Simulation summary

compound	space group	case	expt.	theory	remark	result
Bi5SbS4Te5	P1, no. 1	point defect v_Bi⁰ (site 2 of 5), supercell of 30 atoms	-	DFT-LDA	-	theoretical widest gap near the Fermi level 0.429 eV; theoretical gap between filled and empty levels 0.000 eV
titanium tin sulfide TiSnS4	P2221, no. 17	point defect v_Ti⁰, supercell of 24 atoms	-	evGW0@r2SCAN	-	theoretical widest gap near the Fermi level 1.591 eV; theoretical gap between filled and empty levels 1.591 eV
NbW4S5Se5	-	point defect Bi_Se (site 1 of 5) in a sheet, on 1 of 10 sublattice sites	-	HSE06 hybrid DFT	-	theoretical widest gap near the Fermi level 1.482 eV; theoretical gap between filled and empty levels 0.000 eV
Ga2Se3	C2/m	neutral Se vacancy (site 1 of 3), 30-atom cell	undoped Ga2Se3 (β, Cc): band gap = 2.04 eV (77 K, indirect, electroabsorption)	rVV10	-	theoretical widest gap near the Fermi level 0.630 eV; theoretical gap between filled and empty levels 0.630 eV
Ga5AlP2As4	P3m1, no. 156	-	-	HISS	-	theoretical widest gap near the Fermi level 1.853 eV; theoretical gap between filled and empty levels 1.853 eV
cadmium zinc selenide CdZn3Se4	Pmm2, no. 25	-	CdZn3Se4 (alloy, F-43m): band gap = 2.46 eV (film, 15 K, photoluminescence)	HSE06 hybrid DFT	-	theoretical widest gap near the Fermi level 2.066 eV; theoretical gap between filled and empty levels 2.066 eV
K2ZnF4	I4/mmm	neutral Zn vacancy, 35-atom cell	-	HSE06 hybrid DFT	-	theoretical widest gap near the Fermi level 6.524 eV; theoretical gap between filled and empty levels 0.000 eV; net spin moment of the cell 2 μB; largest spin moment on one atom 0.162 μB
yttrium scandium nitride YScN2	Pmm2, no. 25	point defect v_Sc⁰ (site 2 of 4), supercell of 32 atoms	-	N12-SX	doubtful: the moment doesn't fit the electron count, so bands are partly filled on this k-mesh	theoretical widest gap near the Fermi level 0.510 eV; theoretical gap between filled and empty levels 0.000 eV; net spin moment of the cell 1.75 μB; largest spin moment on one atom 0.418 μB
Ca3MoO6	R-3	S substituting for O (site 1 of 2), 1 in 24	-	DD-r2SCANH	-	theoretical widest gap near the Fermi level 4.181 eV; theoretical gap between filled and empty levels 4.181 eV
LaBiO2Te	I4mm, no. 107	point defect v_La⁰, supercell of 25 atoms	-	r2SCAN+rVV10	doubtful: the cell, or its vacuum, may be too small for this result	theoretical widest gap near the Fermi level 0.568 eV; theoretical gap between filled and empty levels 0.215 eV
Al4CO4	Cmc21	In substituting for Al (site 2 of 3), 1 in 24	-	r2SCANh	-	theoretical widest gap near the Fermi level 4.753 eV; theoretical gap between filled and empty levels 4.753 eV
cadmium zinc telluride CdZnTe2	R3m, no. 160	point defect Al_Zn, on 1 of 7 sublattice sites	-	HSE06 hybrid DFT	-	theoretical widest gap near the Fermi level 1.443 eV; theoretical gap between filled and empty levels 0.000 eV
AlBrI2	Cm, no. 8	point defect v_I⁰ (2-fold site), supercell of 36 atoms	-	HSE06+D3(BJ)	-	theoretical widest gap near the Fermi level 1.776 eV; net spin moment of the cell 1 μB; largest spin moment on one atom 0.102 μB
ZrGeO4	C2/c, no. 15	point defect Ru_Zr, on 1 of 4 sublattice sites	-	HSE06 hybrid DFT	doubtful	theoretical widest gap near the Fermi level 2.038 eV
zirconium molybdenum oxide ZrMoO5	C2/c, no. 15	-	-	DD-r2SCANH	-	theoretical widest gap near the Fermi level 4.711 eV; theoretical gap between filled and empty levels 4.711 eV
Bi2Si3O9	P63/m, #176	Ir incorporated on the Bi sublattice, 1 in 4	-	HSE06 hybrid DFT	-	theoretical widest gap near the Fermi level 3.456 eV; theoretical gap between filled and empty levels 3.456 eV
scandium thallium bismuth sulfide ScTl2BiS4	P2/m, no. 10	point defect Pb_Bi, on 1 of 4 sublattice sites	-	DFT (PBEsol)	-	theoretical widest gap near the Fermi level 0.415 eV; theoretical gap between filled and empty levels 0.000 eV
Cd7HgS6Se2	P3m1	-	-	RS-DDH	-	theoretical widest gap near the Fermi level 1.292 eV; theoretical gap between filled and empty levels 1.292 eV
Ga4TeSe3	Pmn21, no. 31	-	-	HSE06+D3(BJ)	-	theoretical widest gap near the Fermi level 1.556 eV; theoretical gap between filled and empty levels 1.556 eV
Rb-K-Na-Bi compound Rb3KNa2Bi2	P3m1, no. 156	-	-	HSE06 hybrid DFT	-	theoretical widest gap near the Fermi level 0.392 eV; theoretical gap between filled and empty levels 0.392 eV
rubidium nickel arsenide Rb2NiAs2	C2/c, no. 15	-	-	r2SCAN meta-GGA	-	theoretical widest gap near the Fermi level 0.463 eV; theoretical gap between filled and empty levels 0.463 eV
Cd8S7Se	Pmm2, no. 25	point defect v_S⁰ (site 1 of 5), supercell of 32 atoms	-	r2SCAN meta-GGA	-	theoretical widest gap near the Fermi level 1.568 eV; theoretical gap between filled and empty levels 1.568 eV
titanium tin sulfide TiSn4S10	P-3m1, no. 164	point defect Ti_i⁰, supercell of 45 atoms	-	rVV10	-	theoretical widest gap near the Fermi level 0.321 eV; theoretical gap between filled and empty levels 0.000 eV
CsBeBr3	Cmc21	Te substituting for Br (next to 2 Be), 1 in 18	-	HSE06 hybrid DFT	-	theoretical widest gap near the Fermi level 3.060 eV; theoretical gap between filled and empty levels 1.809 eV; net spin moment of the cell 1 μB; largest spin moment on one atom 0.584 μB
barium bromide BaBr2	P31m, no. 157	-	-	evGW@r2SCAN	-	theoretical widest gap near the Fermi level 6.495 eV; theoretical gap between filled and empty levels 6.495 eV
HSbS2	P-1, no. 2	point defect v_S⁰ (next to 1 Sb), supercell of 32 atoms	-	rVV10	-	theoretical widest gap near the Fermi level 1.130 eV; theoretical gap between filled and empty levels 1.130 eV
Cs2HfBrI5	I4mm, no. 107	-	-	r2SCAN+rVV10	-	theoretical widest gap near the Fermi level 2.401 eV; theoretical gap between filled and empty levels 2.401 eV
beta-tin tetraborate	-	zinc substitutional on boron (site 1 of 2), sublattice concentration 1/16	-	DFT (PBEsol)	doubtful: the cell isn't fully relaxed	theoretical widest gap near the Fermi level 3.380 eV; theoretical gap between filled and empty levels 0.000 eV
lithium calcium gallium fluoride LiCaGaF6	P312, no. 149	point defect v_F⁰, supercell of 27 atoms	-	HISS	-	theoretical widest gap near the Fermi level 5.659 eV; theoretical gap between filled and empty levels 2.505 eV; net spin moment of the cell 1 μB; largest spin moment on one atom 0.175 μB
baddeleyite-type TiO2	P21/c, no. 14	point defect Y_Ti, 12.5% Y-doped	undoped TiO2 (phase not stated): band gap = 3.2 eV (pure)	HSE06 hybrid DFT	-	theoretical widest gap near the Fermi level 3.811 eV; theoretical gap between filled and empty levels 0.000 eV
Pb3Sn2S5	Immm	neutral Pb vacancy (site 2 of 2), 30-atom cell	-	CAM-B3LYP	-	theoretical widest gap near the Fermi level 3.523 eV; theoretical gap between filled and empty levels 3.523 eV
barium bismuth oxide Ba5Bi2O2	P4/mmm, no. 123	-	-	HSE06 hybrid DFT	-	theoretical widest gap near the Fermi level 0.728 eV; theoretical gap between filled and empty levels 0.728 eV